{"compound": "B1 C4 N4 Tl1", "space_group": "C2/c", "system": "Ge-for-C substitution (Ge_C), 1/16 substitution", "method": "DD-RSH-CAM", "calculated widest gap near the Fermi level [eV]": 5.548, "calculated gap between filled and empty levels [eV]": 5.548}
{"compound": "Cl1 H2 I3 Y2", "space_group": "P3m1", "method": "HSEsol", "calculated widest gap near the Fermi level [eV]": 3.882, "calculated gap between filled and empty levels [eV]": 3.882}
{"compound": "wurtz-stannite Ag₂CdSiS₄", "system": "Ga-for-Si substitution (Ga_Si), 1/4 substitution", "method": "HSE", "calculated widest gap near the Fermi level [eV]": 2.129, "calculated gap between filled and empty levels [eV]": 0.000, "experiment": "undoped Ag2CdSiS4 (Pmn21): band gap 2.56 eV (powder, diffuse reflectance)"}
{"compound": "In2 O7 Si2", "space_group": "Fd3̄m", "method": "r2SCAN+rVV10", "calculated widest gap near the Fermi level [eV]": 2.685, "calculated gap between filled and empty levels [eV]": 2.685}
{"compound": "InAl4P2As3", "space_group": "I-4m2", "system": "neutral Al-on-As antisite (next to 2 Al and 2 In), 30-atom cell", "method": "LDA", "calculated widest gap near the Fermi level [eV]": 0.219, "calculated gap between filled and empty levels [eV]": 0.000}
{"compound": "Zn2SiO4", "space_group": "I-42d", "system": "Fe substituting for Zn, 1 in 12", "method": "HSE", "calculated widest gap near the Fermi level [eV]": 2.296, "calculated gap between filled and empty levels [eV]": 2.296, "net spin moment of the cell [μB]": 4, "largest spin moment on one atom [μB]": 3.496, "experiment": "undoped Zn2SiO4 (willemite, R-3): band gap 5.4 eV"}
{"compound": "kesterite Cu₂ZnSnS₄", "system": "Be-for-Sn substitution (Be_Sn), 1/4 substitution", "method": "BEEF-vdW", "remark": "doubtful: the moment doesn't fit the electron count, so bands are partly filled on this k-mesh", "calculated widest gap near the Fermi level [eV]": 0.485, "calculated gap between filled and empty levels [eV]": 0.000}
{"compound": "Cs1 H3 Li2 O3", "space_group": "P2₁/m", "system": "P-for-O substitution (P_O) (site 2 of 3), doped with 8.33% phosphorus", "method": "GW (G₀W₀@r2SCAN)", "remark": "doubtful", "calculated widest gap near the Fermi level [eV]": 3.158}
{"compound": "In2Al3N5", "space_group": "R3m", "system": "Ga substituting for In (site 2 of 2), 1 in 6", "method": "HISS", "calculated widest gap near the Fermi level [eV]": 3.120, "calculated gap between filled and empty levels [eV]": 3.120}
{"compound": "ordered In₀.₄Al₀.₆P₀.₄As₀.₆", "space_group": "Cm", "system": "Be-for-Al substitution (Be_Al) (next to 1 As and 3 P), 1/15 substitution", "method": "HSE", "calculated widest gap near the Fermi level [eV]": 1.895, "calculated gap between filled and empty levels [eV]": 0.000}
{"compound": "Br2 I2 Zr1", "space_group": "P1̄", "system": "Ti-for-Zr substitution (Ti_Zr), 1/6 substitution", "method": "DD-r2SCANH", "calculated widest gap near the Fermi level [eV]": 3.078, "calculated gap between filled and empty levels [eV]": 3.078}
{"compound": "At1 La1 Ni1 O6", "space_group": "P312", "system": "neutral O self-interstitial (Oᵢ), supercell size: 27 atoms", "method": "LC-ωPBE", "calculated widest gap near the Fermi level [eV]": 3.840, "calculated gap between filled and empty levels [eV]": 3.840, "net spin moment of the cell [μB]": 2, "largest spin moment on one atom [μB]": 0.242}
{"compound": "Al5 As6 In1", "space_group": "P1", "system": "neutral O interstitial defect (Oᵢ), supercell size: 36 atoms", "method": "DSH", "calculated widest gap near the Fermi level [eV]": 2.258, "calculated gap between filled and empty levels [eV]": 2.258}
{"compound": "γ-Ag₃SI", "method": "HSE", "calculated widest gap near the Fermi level [eV]": 1.612, "calculated gap between filled and empty levels [eV]": 1.612, "experiment": "Ag3SI (β, Pm-3m): optical gap 1.11 eV (298 K, annealed, photoacoustic spectroscopy)"}
{"compound": "MgHgZn2Te4", "space_group": "P3m1", "system": "neutral Zn vacancy (site 1 of 2), 32-atom cell", "method": "LDA", "calculated widest gap near the Fermi level [eV]": 0.772, "calculated gap between filled and empty levels [eV]": 0.000}
{"compound": "Mg1 S5 Se1 Zn5", "space_group": "P3m1", "system": "Te-for-Se substitution (Te_Se), 1/4 substitution", "method": "GGA-PBEsol", "calculated widest gap near the Fermi level [eV]": 1.163, "calculated gap between filled and empty levels [eV]": 1.163}
{"compound": "Cs2MgMnCl6", "space_group": "I4/mmm", "system": "Br substituting for Cl, 1 in 18", "method": "mBEEF", "calculated widest gap near the Fermi level [eV]": 3.848, "calculated gap between filled and empty levels [eV]": 3.848}
{"compound": "tetragonal WO₃", "space_group": "P4/ncc", "method": "DD-r2SCANH", "calculated widest gap near the Fermi level [eV]": 2.589, "calculated gap between filled and empty levels [eV]": 2.589, "experiment": "WO3 (phase not stated): band gap 2.8 eV (indirect, approximate)"}
{"compound": "monoclinic InVO4", "space_group": "C2/m", "system": "Te substituting for In (site 1 of 2), 12.5% Te", "method": "HSE", "calculated widest gap near the Fermi level [eV]": 2.280, "calculated gap between filled and empty levels [eV]": 1.462, "net spin moment of the cell [μB]": 1, "largest spin moment on one atom [μB]": 0.160}
{"compound": "Ag1 F6 Rb2 Sc1", "space_group": "I4/mmm", "system": "Br-for-F substitution (Br_F), 1/18 substitution", "method": "LDA", "calculated widest gap near the Fermi level [eV]": 2.451, "calculated gap between filled and empty levels [eV]": 2.451}
{"compound": "SrBeF4", "space_group": "P21/c", "system": "Mg substituting for Be, 1 in 8", "method": "r2SCAN+D3(BJ)", "calculated widest gap near the Fermi level [eV]": 8.178, "calculated gap between filled and empty levels [eV]": 8.178}
{"compound": "lenaite (AgFeS₂)", "system": "Cu-for-Ag substitution (Cu_Ag), 1/16 substitution", "method": "HSE", "calculated widest gap near the Fermi level [eV]": 1.788, "calculated gap between filled and empty levels [eV]": 1.788, "net spin moment of the cell [μB]": 0.000, "largest spin moment on one atom [μB]": 3.769, "experiment": "AgFeS2 (I-42d): band gap 0.88 eV (nanostructure, optical measurements on nanowire ensembles)"}
{"compound": "In3GaN4", "space_group": "R-3m", "system": "neutral N vacancy (next to 3 Ga and 3 In), 32-atom cell", "method": "HSE", "calculated widest gap near the Fermi level [eV]": 0.353, "calculated gap between filled and empty levels [eV]": 0.000}
{"compound": "LiNbO3-type ZnGeO₃", "space_group": "R3c", "system": "Rh-for-Ge substitution (Rh_Ge), 1/8 substitution", "method": "evGW0@r2SCAN", "remark": "doubtful", "calculated widest gap near the Fermi level [eV]": 1.597}
{"compound": "RbKMg2H6", "space_group": "P4/mmm", "system": "Cs substituting for K, 1 in 4", "method": "v2-sregTM", "calculated widest gap near the Fermi level [eV]": 2.515, "calculated gap between filled and empty levels [eV]": 2.515}
{"compound": "cubic CsCdCl3", "space_group": "Pm-3m", "system": "neutral Cs vacancy, 40-atom cell", "method": "r²SCAN", "calculated widest gap near the Fermi level [eV]": 2.409, "calculated gap between filled and empty levels [eV]": 0.000, "experiment": "undoped CsCdCl3 (P63/mmc): optical gap 4.75 eV (optical absorption)"}
{"compound": "N5 P1 Sr4 Ta2", "space_group": "P1", "system": "dopants close together", "method": "HSE", "calculated widest gap near the Fermi level [eV]": 2.655, "calculated gap between filled and empty levels [eV]": 2.655, "interaction energy of the pair (negative for attraction) [eV]": -0.644}
{"compound": "F6 Mg1 Ti1", "space_group": "R3̄", "system": "Ga-for-Ti substitution (Ga_Ti), 1/4 substitution", "method": "HSE", "remark": "doubtful: the run may have ended in a false, metastable or unconverged electronic or spin state", "calculated widest gap near the Fermi level [eV]": 6.298, "calculated gap between filled and empty levels [eV]": 0.000}
{"compound": "CsVP2S7", "space_group": "C2", "system": "Ge substituting for P, 1 in 6", "method": "HSE", "calculated widest gap near the Fermi level [eV]": 1.623, "calculated gap between filled and empty levels [eV]": 1.623, "net spin moment of the cell [μB]": 5, "largest spin moment on one atom [μB]": 1.838}
{"compound": "ordered AlAs₀.₂₅Sb₀.₇₅", "space_group": "I4̄2m", "system": "Zn-for-Al substitution (Zn_Al) (site 1 of 2), 1/16 substitution", "method": "optB86b-vdW", "calculated widest gap near the Fermi level [eV]": 0.889, "calculated gap between filled and empty levels [eV]": 0.000}
{"compound": "orthorhombic SiSe₂", "method": "DD-r2SCANH", "calculated widest gap near the Fermi level [eV]": 3.345, "calculated gap between filled and empty levels [eV]": 3.345, "experiment": "SiSe2 (phase not stated): band gap 2.4 eV"}
{"compound": "Al13 Ge2 P10 Sb5", "space_group": "P1", "system": "middle pair", "method": "r2SCAN-L", "calculated widest gap near the Fermi level [eV]": 0.524, "calculated gap between filled and empty levels [eV]": 0.206}